Calculated properties

At the r2SCAN+D3(BJ) level, ordered AgBr0.5I1.5 [Pm] shows a lattice parameter along the a axis of 7.373 Å, a unit-cell edge length b of 3.934 Å, a lattice constant c of 7.593 Å, a calculated density of 5.759 g cm⁻³, a mean distance to the closest neighbouring atom of 2.732 Å and an average distance between I and its 2 nearest neighbours of 2.772 Å.
According to r2SCAN, Sc6NiRu2Ir3 [C2/m] (+2% uniaxial deformation along [010]) has a lattice parameter along the a axis of 8.968 Å, a unit-cell edge length b of 6.547 Å, a lattice constant c of 7.095 Å, a calculated density of 9.313 g cm⁻³, a mean distance to the closest neighbouring atom of 2.769 Å and a distance from iridium to the closest atom in its first coordination shell of 2.768 Å.
Experimentally, unstrained TiPtAl (P63/mmc) has a = 4.393, c = 5.484 Å (single crystal, single-crystal X-ray diffraction). According to r2SCAN, TiPtAl [P6_3/mmc] (+1.2% uniaxial deformation along [11-20]) has a lattice parameter along the a axis of 4.407 Å, a lattice constant c of 5.422 Å, a calculated density of 9.754 g cm⁻³, a mean distance to the closest neighbouring atom of 2.597 Å, a distance from aluminum to the closest atom in its first coordination shell of 2.540 Å and a d_max from Al to its first coordination shell of 2.901 Å.
According to r2SCAN, Ti2Sn [I4/mmm] has a lattice parameter along the a axis of 3.471 Å, a lattice constant c of 9.076 Å, a calculated density of 6.513 g cm⁻³, a mean distance to the closest neighbouring atom of 2.867 Å, a distance from tin to the closest atom in its first coordination shell of 2.900 Å and a d_max from Sn to its first coordination shell of 2.993 Å.
According to r2SCAN, W2Mo2Si7Ge [I4mm] has a lattice parameter along the a axis of 4.556 Å, a lattice constant c of 15.71 Å, a calculated density of 8.438 g cm⁻³ and a mean distance to the closest neighbouring atom of 2.591 Å.
According to r2SCAN, AsCrF6 [R-3] (remark: doubtful: two programs disagree under PBEsol) has a lattice parameter along the a axis of 5.107 Å.
At the r2SCAN level, Ag2HgGeSe2Te2 [Fmm2] (-1.5% uniaxial deformation along [100]) shows a lattice parameter along the a axis of 8.511 Å, a unit-cell edge length b of 8.860 Å, a lattice constant c of 12.43 Å, a calculated density of 6.390 g cm⁻³, a mean distance to the closest neighbouring atom of 2.558 Å and a distance from selenium to the closest atom in its first coordination shell of 2.401 Å.
At the r2SCAN level, K2LiScBr6 [I4/m] shows a lattice parameter along the a axis of 7.353 Å, a lattice constant c of 10.98 Å, a calculated density of 3.412 g cm⁻³, a mean distance to the closest neighbouring atom of 2.802 Å and an average distance between Br and its 2 nearest neighbours of 2.695 Å.
At the PBEsol level, Pt2NiGe [Fmmm] shows a lattice parameter along the a axis of 7.311 Å, a unit-cell edge length b of 7.674 Å, a lattice constant c of 7.799 Å, a calculated density of 15.83 g cm⁻³ and a mean distance to the closest neighbouring atom of 2.492 Å.
According to r2SCAN+D3(BJ), TiSnPt3Se10 [P3m1] (at p = 1.5 GPa) has a lattice parameter along the a axis of 3.707 Å, a lattice constant c of 27.02 Å, a calculated density of 7.962 g cm⁻³, a mean distance to the closest neighbouring atom of 2.552 Å and an avg. NN distance at the Ti site (6 neighbors) of 2.582 Å.
At the HSE06 level, AuBiOTe [Cmme] (at 1.5 GPa) shows a lattice parameter along the a axis of 5.711 Å, a unit-cell edge length b of 5.764 Å, a lattice constant c of 10.34 Å, a calculated density of 10.73 g cm⁻³, a mean distance to the closest neighbouring atom of 2.508 Å and a distance from oxygen to the closest atom in its first coordination shell of 2.357 Å.
According to r2SCAN, Lu3HfPd4 [Cm] (-0.8% uniaxial deformation along [001]) has a lattice parameter along the a axis of 7.056 Å, a unit-cell edge length b of 9.038 Å, a lattice constant c of 5.330 Å, a calculated density of 11.66 g cm⁻³, a mean distance to the closest neighbouring atom of 2.758 Å and a distance from lutetium to the closest atom in its first coordination shell of 2.750 Å.
At the r2SCAN+D3(BJ) level, SnPtS2Se2 [C2/m] shows a lattice parameter along the a axis of 13.32 Å, a unit-cell edge length b of 3.670 Å, a lattice constant c of 6.347 Å, a calculated density of 6.384 g cm⁻³, a mean distance to the closest neighbouring atom of 2.476 Å and a lattice angle β of the conventional cell of 116.0 deg.
At the r2SCAN level, In5AlN3P3 [P3m1] shows a lattice parameter along the a axis of 3.795 Å, a lattice constant c of 18.69 Å, a calculated density of 5.245 g cm⁻³, a mean distance to the closest neighbouring atom of 2.221 Å, a distance from nitrogen to the closest atom in its first coordination shell of 1.880 Å and a d_max from N to its first coordination shell of 2.272 Å.
According to r2SCAN+D3(BJ), Sb4Se3 [R-3m] (-1% uniaxial strain along [1-100]) has a lattice parameter along the a axis of 4.087 Å, a lattice constant c of 40.88 Å, a calculated density of 6.062 g cm⁻³, a mean distance to the closest neighbouring atom of 2.842 Å, a distance from selenium to the closest atom in its first coordination shell of 2.801 Å and a d_max from Se to its first coordination shell of 2.992 Å.
According to r2SCAN, PtNiCu2 [P4/mmm] has a lattice parameter along the a axis of 3.639 Å, a lattice constant c of 3.697 Å, a calculated density of 12.92 g cm⁻³, a mean distance to the closest neighbouring atom of 2.573 Å and an average distance between Cu and its 12 nearest neighbours of 2.587 Å.
According to r2SCAN, Hf3Ti2In [Cmmm] (at p = 6 GPa) has a lattice parameter along the a axis of 4.274 Å, a unit-cell edge length b of 13.06 Å, a lattice constant c of 4.163 Å, a calculated density of 10.66 g cm⁻³, a mean distance to the closest neighbouring atom of 2.952 Å and a distance from titanium to the closest atom in its first coordination shell of 2.936 Å.
According to r2SCAN, Cs5HF4 [C2/m] has a lattice parameter along the a axis of 14.24 Å, a unit-cell edge length b of 4.285 Å, a lattice constant c of 10.52 Å, a calculated density of 4.410 g cm⁻³, a mean distance to the closest neighbouring atom of 3.012 Å and a lattice angle β of the conventional cell of 119.6 deg.
In the lab, unstrained Li10N3Br (P-6m2) shows a = 7.416, c = 3.865 Å (powder X-ray diffraction). At the HSE06 level, Li10N3Br [P-6m2] (biaxially strained by +2% in the (0001) plane) shows a lattice parameter along the a axis of 7.480 Å, a lattice constant c of 3.830 Å, a calculated density of 1.712 g cm⁻³, a mean distance to the closest neighbouring atom of 2.049 Å, a distance from bromine to the closest atom in its first coordination shell of 2.914 Å and a d_max from Br to its first coordination shell of 2.914 Å.
According to r2SCAN, In3Al2As3Sb2 [R3m] (-1.5% biaxial strain in the (10-10) plane) has a lattice parameter along the a axis of 4.351 Å, a lattice constant c of 52.41 Å, a calculated density of 5.093 g cm⁻³, a mean distance to the closest neighbouring atom of 2.586 Å, a distance from arsenic to the closest atom in its first coordination shell of 2.435 Å and a d_max from As to its first coordination shell of 2.645 Å.
According to r2SCAN, CaRh2Sn2 [Fmmm] has a lattice parameter along the a axis of 6.180 Å, a unit-cell edge length b of 6.186 Å, a lattice constant c of 11.34 Å, a calculated density of 7.408 g cm⁻³, a mean distance to the closest neighbouring atom of 2.751 Å and an average distance between Ca and its 16 nearest neighbours of 3.498 Å.
At the HSE06 level, Li2CdSnBr6 [R3] shows a lattice parameter along the a axis of 7.068 Å, a lattice constant c of 19.36 Å, a calculated density of 4.309 g cm⁻³, a mean distance to the closest neighbouring atom of 2.739 Å, a distance from cadmium to the closest atom in its first coordination shell of 2.765 Å and a d_max from Cd to its first coordination shell of 2.840 Å.
According to r2SCAN, SrCdO2 [P3121] has a lattice parameter along the a axis of 5.949 Å, a lattice constant c of 7.009 Å, a calculated density of 5.380 g cm⁻³ and a mean distance to the closest neighbouring atom of 2.216 Å.
Experiment gives Si (Si (III), bcc, Ia-3) a = 6.62 Å (metastable at atmospheric pressure, recovered after decompression). Experiment gives Si (Si-III (gamma), cubic, Ia-3) a density of 2.559 g/cm³ (metastable, after pressure release). At the r2SCAN level, BC8 Si (at p = 8 GPa) shows a lattice parameter along the a axis of 6.477 Å, a calculated density of 2.746 g cm⁻³, a mean distance to the closest neighbouring atom of 2.307 Å, a distance from silicon to the closest atom in its first coordination shell of 2.307 Å, a d_max from Si to its first coordination shell of 2.326 Å and a relative volume change of -7.365 %.
According to r2SCAN, Tl2HSeBr [P2_1/m] has a lattice parameter along the a axis of 6.598 Å, a unit-cell edge length b of 4.832 Å, a lattice constant c of 9.404 Å, a calculated density of 6.656 g cm⁻³, a mean distance to the closest neighbouring atom of 2.459 Å and a lattice angle β of the conventional cell of 108.9 deg.
Measurements on Ru (P63/mmc) find a = 2.71, c = 4.28 Å (hexagonal) and a density of 12.4 g/cm³ (hcp, 298 K). At the r2SCAN level, Ru shows a lattice parameter along the a axis of 2.709 Å, a lattice constant c of 4.264 Å, a calculated density of 12.39 g cm⁻³ and a mean distance to the closest neighbouring atom of 2.644 Å.
At the HSE06 level, MgCu2SiSeTe3 [Cm] (biaxially strained by +0.75% in the (001) plane) shows a lattice parameter along the a axis of 8.591 Å, a unit-cell edge length b of 8.632 Å, a lattice constant c of 7.128 Å, a calculated density of 4.997 g cm⁻³, a mean distance to the closest neighbouring atom of 2.473 Å and a distance from selenium to the closest atom in its first coordination shell of 2.322 Å.
According to r2SCAN, WMoSiGe3 [Amm2] has a lattice parameter along the a axis of 4.655 Å, a unit-cell edge length b of 4.660 Å, a lattice constant c of 8.094 Å, a calculated density of 9.945 g cm⁻³ and a mean distance to the closest neighbouring atom of 2.639 Å.
When unstrained WOCl4 (I4) is measured, a = 8.48, c = 3.995 Å (crystal structure determination). When unstrained WOCl4 (tetragonal, I4) is measured, the density is 3.971 g/cm³ (X-ray density). According to r2SCAN+rVV10, WOCl4 [I4] (biaxially strained by +0.5% in the (001) plane) has a lattice parameter along the a axis of 8.471 Å, a lattice constant c of 3.897 Å, a calculated density of 4.058 g cm⁻³, a mean distance to the closest neighbouring atom of 2.106 Å, a distance from chlorine to the closest atom in its first coordination shell of 2.293 Å and a d_max from Cl to its first coordination shell of 2.293 Å.
Experimentally, Bi2S3 (Pnma) has a = 11.322 Å (powder X-ray diffraction, on the paper's own axes) and a density of 6.8 g/cm³ (bismuthinite). At the HSE06+D3 level, bismuthinite (Bi2S3) [Pnma] shows a lattice parameter along the a axis of 11.42 Å, a unit-cell edge length b of 3.964 Å, a lattice constant c of 11.08 Å, a calculated density of 6.804 g cm⁻³, a mean distance to the closest neighbouring atom of 2.628 Å and a distance from sulfur to the closest atom in its first coordination shell of 2.583 Å.
Experiment gives unstrained SiC (phase not stated) a density of 3.2 g/cm³ (fiber). According to r2SCAN, SiC [Imm2] (biaxially strained by +3% in the (001) plane) has a lattice parameter along the a axis of 3.160 Å, a unit-cell edge length b of 5.805 Å, a lattice constant c of 5.155 Å, a calculated density of 2.816 g cm⁻³, a mean distance to the closest neighbouring atom of 1.790 Å and a distance from silicon to the closest atom in its first coordination shell of 1.921 Å.
When unstrained TiRh3 (Pm-3m) is measured, a = 3.845 Å (annealed at 600 to 900 C) and the density is 10.51 g/cm³. According to r2SCAN, TiRh3 [Pm-3m] (-3% uniaxial strain along [111]) has a lattice parameter along the a axis of 3.801 Å, a calculated density of 10.79 g cm⁻³, a mean distance to the closest neighbouring atom of 2.654 Å, a distance from titanium to the closest atom in its first coordination shell of 2.654 Å, a d_max from Ti to its first coordination shell of 2.720 Å and an average strain perpendicular to the loading direction of 0.704 %.